Computed values

FeTaTe₃ in P2₁/m, start: HSE06 by spin-polarised G0W0@HSE06 → margin from the conduction edge up to the lowest empty d level by G0W0 from HSE06 0.00 eV
HfZr2Sn4Sb2 in C2 by HSE06 with spin-orbit coupling → computed band gap 0.0 eV
α-Ta₅Si₃ by r2SCAN meta-GGA → volume 16 Å³ per atom [measured: volume 15.44 Å³/atom (diffraction)]
Mg₂NbN₃ in P2₁/c by r2SCAN meta-GGA → bulk modulus 167 GPa